Simulation summary

polonium(IV) oxide [No. 225], +2% (001) biaxial strain
functional: HSE06 hybrid DFT
theoretical E<sub>gap</sub>: 2.34 eV

WC-type HfS [P-6m2]
functional: DFT (PBEsol)
V/N: 16.6 Å^3/atom

Be<sub>3</sub>CdTe<sub>4</sub> [No. 215], lattice parameters set to Be<sub>3</sub>ZnTe<sub>4</sub> values
functional: SCAN0
theoretical E<sub>gap</sub>: 3.33 eV

zirconium(III) nitride [No. 189], -1.2% (0001) biaxial strain
functional: r2SCAN meta-GGA
(0001) out-of-plane strain: 0.683 %

aluminium monotelluride [No. 160]
functional: r²SCAN+D3(BJ)
remark: doubtful: two programs disagree under rev-vdW-DF2
c-axis component of the lattice thermal conductivity tensor at 300 K: 1.533 W/mK

chalcopyrite magnesium silicon diphosphide, uniaxial strain ε = +2% along [100]
functional: DFT (PBEsol)
lowest optical phonon frequency at Γ (imaginary shown as negative): 115.8 cm-1
lattice thermal conductivity at 300 K, averaged over x, y and z: 16.50 W/mK
κ<sub>L</sub> perpendicular to c at 300 K: 17.48 W/mK
c-axis component of the lattice thermal conductivity tensor at 300 K: 14.55 W/mK
lattice thermal conductivity (κ<sub>xx</sub> + κ<sub>yy</sub> + κ<sub>zz</sub>)/3 at 300 K with one isotope per element: 16.82 W/mK

Mg2In3GaO8 [R-3m]
functional: PET-OMAD-S (machine-learned potential)
lowest optical phonon frequency at Γ (imaginary shown as negative): 82.69 cm-1
lattice thermal conductivity at 300 K, averaged over x, y and z: 15.45 W/mK
κ<sub>L</sub> perpendicular to c at 300 K: 15.28 W/mK
c-axis component of the lattice thermal conductivity tensor at 300 K: 15.79 W/mK
lattice thermal conductivity (κ<sub>xx</sub> + κ<sub>yy</sub> + κ<sub>zz</sub>)/3 at 300 K with one isotope per element: 15.51 W/mK

MoCr<sub>8</sub> [No. 139]
functional: PET-OMat-S (machine-learned potential)
heat of formation: 0.04 eV atom⁻¹

TiTaNb<sub>2</sub>Mo<sub>4</sub> [No. 166], lattice parameters set to TiTaW<sub>2</sub>Mo<sub>4</sub> values
functional: r2SCAN meta-GGA
phonon resistivity ρ<sub>ph</sub> perpendicular to c at T = 300 K: 11.16 μΩ cm
ρ<sub>ph</sub>(300 K) along c: 11.34 μΩ cm
λ<sub>ep</sub>: 0.541
electronic MFP λ<sub>e</sub> (T = 300 K): 6.816 nm

MgCdSe<sub>2</sub> [No. 123]
functional: vdW-DF3-opt2
V/N: 21.7 Å^3/atom

antiperovskite La<sub>3</sub>AlC
functional: DFT (PBEsol)
V/N: 27.0 Å^3/atom

wurtzite InAs [P63mc], +2% uniaxial strain along [11-20]
functional: GFN1-xTB (tight binding)
remark: without LO-TO splitting
maximum zone-center phonon frequency (no LO-TO splitting): 231 cm-1
experiment: InAs (P63mc): highest zone-centre phonon = 217.2 cm⁻¹ (nanostructure, 78 K, Raman scattering)

SrRhO<sub>3</sub> [No. 74]
functional: HSE06 hybrid DFT
V/N: 11.9 Å^3/atom

NbW [No. 65]
functional: vdW-DF-cx
V/N: 16.5 Å^3/atom

Ga<sub>4</sub>PSb<sub>3</sub> [No. 156]
functional: r²SCAN+SOC
N(E) within ~0.2 eV of E<sub>F</sub>: 0.028 states/eV per atom

InAlPAs [No. 160]
functional: r2SCAN meta-GGA
lowest optical phonon frequency at Γ (imaginary shown as negative): 65.07 cm-1
lattice thermal conductivity at 300 K, averaged over x, y and z: 37.87 W/mK
κ<sub>L</sub> perpendicular to c at 300 K: 40.19 W/mK
c-axis component of the lattice thermal conductivity tensor at 300 K: 33.23 W/mK
lattice thermal conductivity (κ<sub>xx</sub> + κ<sub>yy</sub> + κ<sub>zz</sub>)/3 at 300 K with one isotope per element: 37.96 W/mK

CsTlK2I4 [P2/m]
functional: DFT-LDA
average electron effective mass: 0.49 m_e

SrAgP [P-6m2]
functional: LDA+SOC
theoretical E<sub>gap</sub>: 0.00 eV

Ga<sub>3</sub>B<sub>4</sub>P<sub>7</sub> [No. 119], -1% (100) biaxial strain
functional: HISS
theoretical E<sub>gap</sub>: 1.27 eV

TiSi<sub>3</sub>O<sub>8</sub> [No. 47]
functional: HSE06 hybrid DFT
theoretical E<sub>gap</sub>: 2.71 eV

Sn<sub>4</sub>SiS<sub>4</sub>Se<sub>6</sub> [No. 156]
functional: PET-OMAD-S+D3(BJ) (machine-learned potential)
remark: without LO-TO splitting
maximum zone-center phonon frequency (no LO-TO splitting): 432 cm-1

CuIr<sub>3</sub> [No. 65]
functional: DFT (PBEsol)
shear sound speed (polycrystalline): 2.702 km/s
θ<sub>D</sub> from the mean sound velocity: 377.0 K

TaNbCu3In3 [P4mm]
functional: DFT (PBEsol)
remark: without LO-TO splitting
maximum zone-center phonon frequency (no LO-TO splitting): 227 cm-1

IrIn<sub>2</sub> [No. 12], +4.5% (001) biaxial strain
functional: MACE-MPA-0 (machine-learned potential)
lowest optical phonon frequency at Γ (imaginary shown as negative): 66.63 cm-1

YRuPO [No. 129]
functional: r2SCAN meta-GGA
length of lattice vector a: 3.964 Å
c: 7.937 Å
density: 6.311 g cm⁻³
mean NN distance: 2.278 Å

molybdenum mononitride [No. 194]
functional: TPSS
N(E) within ~0.2 eV of E<sub>F</sub>: 0.383 states/eV per atom

Sc<sub>3</sub>CoAl<sub>3</sub>Ge<sub>2</sub> [No. 189], +1.5% (10-10) biaxial strain
functional: DFT (PBEsol)
V/N: 16.8 Å^3/atom

MgHg<sub>5</sub>ZnTe<sub>7</sub> [No. 160]
functional: DFT (PBEsol)
V/N: 33.4 Å^3/atom

Ba<sub>2</sub>Zn<sub>2</sub>O<sub>2</sub>SeTe [No. 156]
functional: SevenNet-0 (machine-learned potential)
second-order elastic constant C<sub>44</sub>: 19.86 GPa
Poisson's ratio from the Hill-averaged bulk and shear moduli: 0.329
longitudinal sound velocity v<sub>l</sub> (polycrystalline): 3.702 km/s
shear sound speed (polycrystalline): 1.868 km/s
θ<sub>D</sub> from the mean sound velocity: 212.6 K

distrontium copper trioxide [No. 71]
functional: r²SCAN+rVV10
N(E) within ~0.2 eV of E<sub>F</sub>: 0.114 states/eV per atom

NbCoNiAl [F-43m], at 4.5 GPa
functional: HSE06 hybrid DFT
magnetization M: 0.62 Bohr magnetons per atom

Rb<sub>3</sub>TaS<sub>2</sub>Se<sub>2</sub> [No. 42]
functional: DFT (PBEsol)
total (electronic + ionic) dielectric constant: 7.3